formula  symmetry  case  functional  remark  result  observed
V₂HfC₂  R3̄m  -3% [112̄0] uniaxial strain  DFT (r2SCAN)  -  computed band gap 0.00 eV  -
TiCaSeO₆  P3̄1m  -  DFT-PBEsol  -  density of states within about 0.4 eV of the Fermi level 0.510 states/eV per atom; spin polarisation near the Fermi level -30.52 %; largest spin moment on one atom 0.161 μB; energy relative to the P312 order 222.0 meV/atom  -
KSbSeTe  R3m  -  PET-MAD-S 1.6 (machine-learned potential)  -  lowest optical phonon at the zone centre (negative if imaginary) 44.34 cm⁻¹  -
Pt₄Rh₃  Immm  -  DFT (r2SCAN)  -  volume 14.7 Å³ per atom  -
RuO2  P42/mnm  -  r²SCAN+rVV10  doubtful: it includes the strain energy of another functional's geometry  formation energy -1.25 eV per atom  formation enthalpy = -305.1 kJ/mol (298 K, Kubaschewski thermochemical tables)
BaAl2HfO6  P4/mmm  -  DFT-PBEsol  -  formation energy -3.01 eV per atom  -
CdO  R3m  -  DFT (LDA)  -  volume 15.7 Å³ per atom  CdO (Fm-3m): volume = 12.94 Å³/atom (diffraction)
Al₈AgNi₆Ir  Cmmm  -  PET-OMat-S (machine-learned potential)  without LO-TO splitting  highest zone-center phonon 365 cm⁻¹  -
ordered Hf₁.₅Ti₀.₅Ni₃  Amm2  -  DFT-PBEsol  -  computed band gap 0.00 eV  -
Ba2PtCu  P21/m  -  OFR2  -  volume 29.5 Å³ per atom  -
hexagonal Mg2Ni  P6222  +2.25% shear strain between [11-20] and [1-100]  r²SCAN+rVV10  -  density of states within about 0.4 eV of the Fermi level 0.477 states/eV per atom  -
ZnNa₄Sb₂  R3̄m  -  hybrid DFT (HSE06)  -  computed band gap 1.32 eV  -
Ga₅NPAs₃  P1  P1 ordering, 40% unlike pairs  GFN1-xTB (tight binding)  -  volume 21.0 Å³ per atom  -
CuIr₃Zr₂Si₄  P4̄m2  under biaxial strain of +2% in the (001) plane  hybrid DFT (HSE06)  doubtful  energy relative to the unstrained cell 5.549 meV/atom  -
β-PbCsBr₃  -  -  DFT (r2SCAN)  -  volume 40.8 Å³ per atom  PbCsBr3 (Pnma): volume = 39.66 Å³/atom (293 K, diffraction)
C6N4  P21/c  -  rVV10  -  volume 14.9 Å³ per atom  -
C10H10Cl2HgN6O2  P-1  at 3 GPa  rVV10  without LO-TO splitting  highest zone-center phonon 3393 cm⁻¹  -
ordered Zr₀.₂Ti₀.₈N  I4/mmm  -  DFT-PBEsol  -  formation energy -1.88 eV per atom  -
Pb2ZnSnTe4  P2/m  -  SevenNet-l3i5 (machine-learned potential)  -  lowest optical phonon at the zone centre (negative if imaginary) -46.63 cm⁻¹  -
Cu2CdTiSeS3  P1  -  DFT-PBEsol  -  volume 20.3 Å³ per atom  -
MnN2Se2  P-3m1  +3% biaxial strain in the (0001) plane  r²SCAN+rVV10  -  strain normal to the (0001) plane -1.817 %  -
rock-salt YN  -  under biaxial strain of -0.8% in the (110) plane  SOGGA  -  lowest optical phonon at the zone centre (negative if imaginary) 186.8 cm⁻¹  -
Al3AuO6  P-1  -  DFT-PBEsol  -  computed smallest direct gap 1.754 eV  -
Pd6In2BiSb  P-6m2  -  MACE-MPA-0 (machine-learned potential)  -  shear modulus (Hill average) 13.88 GPa; Young's modulus (Hill average) 39.73 GPa; elastic constant C11 125.2 GPa; elastic constant C12 117.5 GPa; elastic constant C13 54.37 GPa; elastic constant C33 164.0 GPa  -
PtOF₃  C2/m  lattice fixed to that of NiOF₃  HISS  -  computed band gap 0.00 eV  -
Ni₂RhFe  P4/mmm  -  v2-sregTM  -  magnetic moment 1.30 μB per atom  -
Nb₄Ta₂TiZrGe₄  Pmm2  -  SOGGA  -  density of states within about 0.4 eV of the Fermi level 0.511 states/eV per atom  -
InCo₂Y₂  P4/mbm  -  DFT-PBEsol  -  density 7.149 g/cm³; mean distance to the nearest neighbour 2.584 Å; lattice constant a 6.982 Å; lattice constant c 3.912 Å; mean distance from the Co site to its first shell of neighbours 2.213 Å  -
PtRuTa₂  Cmmm  -  SevenNet-0 (machine-learned potential)  -  elastic Debye temperature 179.4 K  -
La3Au2Sn4  C2/m  -  hybrid DFT (HSE06)  -  density of states within about 0.2 eV of the Fermi level 0.413 states/eV per atom  -
Na₂Te₅  C2/m  -  hybrid DFT (HSE06)  -  volume 34.0 Å³ per atom  -
Rh7Co  I4/mmm  -  DFT (r2SCAN)  -  volume 13.5 Å³ per atom  -